Crystal	Space group	Case	observed	Functional	Remark	Result
PbPdF4	I4/mcm, No. 140	-	-	DFT (PBE)	doubtful	hole conductivity effective mass (directional harmonic mean) 4.157 m₀
zinc-blende cupric oxide	-	at a pressure of 1 GPa	CuO (C2/c) at ambient pressure: volume 10.13 Å³/atom (diffraction)	DFT-LDA	-	V/N 10.6 Å³/atom